Within PBEsol, orthorhombic Ge<sub>2</sub>Si (Imma, orthorhombic) is found to have an effective mass of electrons of 0.19 m₀. monoclinic Li<sub>5</sub>Cu<sub>2</sub>Ni<sub>5</sub>O<sub>12</sub> (C2, monoclinic) was studied in PBE+U, where its mean atomic volume equals 9 Å³ per atom. tetragonal CoAgAl<sub>2</sub> (P4/mmm, tetragonal) ((001) biaxial strain, ε = -1%) was studied in r2SCAN, where its computed band gap equals 0.0 eV. Within vdW-DF-C09, MgMn2O4 (Cmc21) is found to have a mean atomic volume of 9 Å³ per atom. As measured, MgMn2O4 (I41/amd) has a volume of 10.88 Å³/atom (diffraction). Within WC, TiSiO4 (C2) (+2% biaxial strain in the (010) plane) (remark: doubtful) is found to have a directionally averaged hole effective mass (harmonic mean) of 1.931 m₀. trigonal Ti<sub>3</sub>O (P312, trigonal) ((0001) biaxial strain, ε = +2%) was studied in PBEsol, where its out-of-plane strain ε<sub>⊥</sub> for the (0001) orientation equals -1.109 %. Hf4Cr2CN (P-3m1) was studied in PBE, where its density equals 11.23 g/cm3, its mean distance to the closest neighbouring atom equals 2.417 Å, its unit-cell parameter a equals 3.175 Å, its lattice parameter c equals 14.30 Å and its mean Hf-site bond distance (CN = 3) equals 2.268 Å. Within r2SCAN, Sr2SnS4 (Ama2) (-2% uniaxial strain along [100]) is found to have a unit-cell parameter a of 9.847 Å, a unit cell dimension b of 10.52 Å, a lattice parameter c of 7.351 Å, a density of 3.683 g/cm3, a mean distance to the closest neighbouring atom of 2.545 Å and a distance from sulfur to the closest atom in its first coordination shell of 2.394 Å. Measurements on Sr2SnS4 (Ama2) find a = 9.977, b = 10.311, c = 7.243 Å (diffraction, on the paper's own axes). Measurements on unstrained Sr2SnS4 (orthorhombic) find a density of 3.66 g/cm³ (calculated from larger X-ray cell). Within r2SCAN, monoclinic PtNi<sub>3</sub>Ge<sub>2</sub>Si<sub>2</sub> (Pm, monoclinic) ((001) biaxial strain, ε = +0.75%) is found to have a mean density of states in a window of roughly ±0.2 eV centred on E<sub>F</sub> of 0.281 states/eV per atom. cubic copper(II) sulfide (F-43m, cubic) was studied in r2SCAN, where its mean density of states in a window of roughly ±0.2 eV centred on E<sub>F</sub> equals 0.781 states/eV per atom and its average Fermi velocity equals 5.155 10⁵ m/s. Within PBEsol, orthorhombic LiGaHf<sub>2</sub>O<sub>6</sub> (Pmm2, orthorhombic) (in the LiInHf<sub>2</sub>O<sub>6</sub> lattice) is found to have a mean distance to the closest neighbouring atom of 1.999 Å and a mean Ga-site bond distance (CN = 8) of 2.322 Å. orthorhombic V<sub>2</sub>GeO (Cmmm, orthorhombic) (at p = 8 GPa) was studied in PBEsol, where its mean atomic volume equals 12 Å³ per atom. Li2TiF6 (P42/mnm) (-4.5% biaxial strain in the (001) plane) was studied in HSE06, where its computed minimum vertical band gap equals 6.686 eV. orthorhombic ordered Ge<sub>1.5</sub>Si<sub>1.5</sub>N<sub>4</sub> (Imm2, orthorhombic) was studied in PBE+D3(BJ), where its effective mass of electrons equals 0.37 m₀. Within PBEsol, cuprite cuprous oxide ((001) biaxial strain, ε = -1.2%) is found to have a computed band gap of 0.5 eV. When unstrained Cu2O (cuprite, Pn-3m) is measured, the band gap is 2.1 eV. monoclinic MnCrB<sub>7</sub>C (Pm, monoclinic) was studied in r2SCAN, where its net spin moment equals 0.1 μB/atom. orthorhombic In<sub>3</sub>As<sub>2</sub>Sb (Imm2, orthorhombic) (uniaxial [100] strain of -3%) was studied in MACE-MPA-0 (machine-learned potential), where its mean atomic volume equals 31 Å³ per atom. tetragonal ordered Ge<sub>2.5</sub>Si<sub>0.5</sub>N<sub>4</sub> (I-4, tetragonal) was studied in HSE06@PBE, where its computed minimum vertical band gap equals 3.464 eV. trigonal InAl<sub>5</sub>As<sub>2</sub>Sb<sub>4</sub> (P3m1, trigonal) was studied in HSE06, where its computed band gap equals 1.0 eV. orthorhombic ordered WS<sub>0.5</sub>Se<sub>1.5</sub> (Pmn2<sub>1</sub>, orthorhombic) (strained +5.4% in shear between [100] and [010]) was studied in GFN1-xTB (tight binding), where its E<sub>strain</sub> equals 2.483 meV per atom and its shearing stress (τ) equals 0.709 GPa. Within SevenNet-0 (machine-learned potential), trigonal Sn<sub>5</sub>ZnO<sub>6</sub> (P-3m1, trigonal) is found to have a lowest zone-centre optic mode frequency (negative when imaginary) of -168.5 1/cm. Within rev-vdW-DF2, a 2D form of ordered W<sub>0.5</sub>Mo<sub>0.5</sub>VO<sub>5</sub> (both in-plane lattice constants changed by +0.5%) is found to have a highest spin magnetic moment among all atomic sites of 0.902 μ_B. Within PET-MAD-S 1.6 (machine-learned potential), orthorhombic TiWAl<sub>6</sub> (Cmmm, orthorhombic) is found to have a mean atomic volume of 15 Å³ per atom. trigonal ordered Hf<sub>1.5</sub>Ti<sub>0.5</sub>AlC (P-3m1, trigonal) ((0001) biaxial strain, ε = +1.5%) was studied in PBEsol, where its mean atomic volume equals 16 Å³ per atom. Within PBEsol, rhombohedral ScYO<sub>3</sub> (R3c, rhombohedral) is found to have a mean atomic volume of 13 Å³ per atom. Within PBE, cubic Mn<sub>3</sub>Zn<sub>2</sub>C (P4<sub>1</sub>32, cubic) is found to have a net spin moment of 0.9 μB/atom. Within rev-vdW-DF2, monoclinic MoSn<sub>2</sub>S<sub>6</sub> (C2/m, monoclinic) is found to have a mean density of states in a window of roughly ±0.2 eV centred on E<sub>F</sub> of 0.455 states/eV per atom, a spin polarization P close to the Fermi level of 40.87 % and a highest spin magnetic moment among all atomic sites of 0.515 μ_B. Ba2TiPbO6 (P4/mmm) was studied in MACE-MPA-0+D3(BJ) (machine-learned potential) (remark: without LO-TO splitting), where its highest phonon wavenumber at q = 0 (without LO–TO splitting) equals 669 1/cm. Within PBEsol, γ-TiH (P42/mmc) is found to have a mean atomic volume of 10 Å³ per atom. Within PBE+D3(BJ), VReS₂Te₂ (Pm) is found to have a mean V-site bond distance (CN = 6) of 2.518 Å. Within PBEsol, rhombohedral PbMg<sub>3</sub>S<sub>4</sub> (R3m, rhombohedral) (at p = 3 GPa) is found to have a unit-cell parameter a of 3.964 Å, a lattice parameter c of 41.79 Å, a density of 3.577 g/cm3, a mean distance to the closest neighbouring atom of 2.448 Å, a distance from magnesium to the closest atom in its first coordination shell of 2.400 Å and a maximum distance from Mg to its first-shell neighbors of 2.436 Å. Within SevenNet-0 (machine-learned potential), argutite (germanium dioxide) is found to have a polycrystalline shear modulus in the Voigt-Reuss-Hill approximation of 115.0 GPa, a Young's modulus E in the Hill approximation of 288.5 GPa, an elastic stiffness c11 of 256.7 GPa, an elastic stiffness c12 of 134.7 GPa, an elastic stiffness c13 of 148.7 GPa and an elastic stiffness c33 of 443.4 GPa. In experiments on it, the shear modulus is 150.8 GPa (rutile structure, 298 K, isotropic average), the Young's modulus is 378 GPa (tetragonal), the C11 is 337.2 GPa (rutile structure, 298 K), the C12 is 188.2 GPa (rutile structure, 298 K), the C13 is 187.4 GPa (rutile structure, 298 K) and the C33 is 599.4 GPa (rutile structure, 298 K).